DFT results

Compound  Symmetry  System  Theory  Remark  Result  experimental value
Mn₄GaAl  No. 65  under biaxial strain of -3.6% in the (001) plane, other dimensions fixed  PET-OMat-S (machine-learned potential)  without LO-TO splitting  top zone-centre optical mode 424 1/cm  -
Sn₂Ge₂Se₃Te  No. 6  -  rev-vdW-DF2  -  volume 28.3 A^3/atom  -
Al₃PAs₂  No. 36  -  DFT (PBEsol)  -  volume 22.0 A^3/atom  -
MgBi₄O₈  No. 2  (001) biaxial strain, ε = +2%  HISS  -  calculated E_g 2.57 eV  -
Y₂IrSi  No. 38  [001] axis strained uniaxially by -1%  HISS  -  D(E) averaged from about 0.2 eV below to about 0.2 eV above E_F 0.444 states/eV per atom; avg. Fermi velocity v_F 4.101 10⁵ m/s; E_strain 0.584 meV per atom; σ (uniaxial, tension positive) -0.888 GPa  -
Gd3AlC  Pm-3m  -3.6% biaxial strain in the (001) plane  HSEsol  -  D(E) averaged from about 0.2 eV below to about 0.2 eV above E_F 0.300 states/eV per atom; spin polarisation of the electronic states near the Fermi level -7.74 %; maximum local spin moment 7.034 μB; E_strain 39.79 meV per atom; average in-plane stress (tensile positive) -7.939 GPa  -
TaW₄N₅  No. 38  -  DFT (PBEsol)  -  D(E) averaged from about 0.2 eV below to about 0.2 eV above E_F 0.434 states/eV per atom; polycrystalline shear modulus in the Voigt-Reuss-Hill approximation 190.1 GPa; Young's modulus (Voigt–Reuss–Hill average) 491.9 GPa; ν_VRH 0.293; longitudinal sound velocity v_l (polycrystalline) 6.352 km/s; polycrystalline shear wave velocity 3.435 km/s  -
zincblende AlN  -  under biaxial strain of +2% in the (001) plane, other dimensions fixed  evGW0@r2SCAN  -  calculated minimum direct band gap 5.968 eV  AlN (F-43m): smallest direct gap 5.93 eV (film, spectroscopic ellipsometry)